Calculated properties

Q: What does r2SCAN meta-GGA give for CdCu3O4 in Pm (+1.2% biaxial strain in the (001) plane)?
A: The total DOS at the Fermi energy is 0.571 states/eV per atom.

Q: What does r2SCAN meta-GGA give for KNaNiF4 in Fmm2 (-1% biaxial strain in the (001) plane)?
A: The largest local magnetic moment (spin contribution) is 1.698 μ_B, the E_strained − E_unstrained is 1.534 meV per atom and the average in-plane stress (σxx + σyy)/2 (tensile > 0) is -1.450 GPa.

Task: estimate the DFT (PBEsol) result for GaB2N2As in P3m1, No. 156.
Answer: formation enthalpy -0.12 eV/atom

Task: estimate the rSCAN result for ordered WS1.5Se0.5 in P3m1, No. 156 (-1% (0001) biaxial strain).
Answer: calculated smallest direct gap 1.692 eV

Q: What does HSE06@PBE give for monoclinic HfO2 (+2% (001) biaxial strain)?
A: The calculated smallest direct gap is 5.801 eV.
Experimentally, unstrained HfO2 (monoclinic, P21/c) has a smallest direct gap of 5.61 eV (powder, 300 K, diffuse reflectance).

Task: estimate the DFT-LDA result for HfMoO5 in Cm, No. 8 (Cm configuration, 71% heteroatomic pairs) (remark: doubtful).
Answer: hole eff. mass (directional harmonic avg.) 2.530 mₑ

Q: What does DFT (PBE) give for LuMo3Fe5Ni4 in Cm?
A: The largest local magnetic moment (spin contribution) is 2.240 μ_B.

Task: estimate the SCAN result for a free-standing 2D crystal of CdSnI4.
Answer: calculated VBM–CBM gap 2.22 eV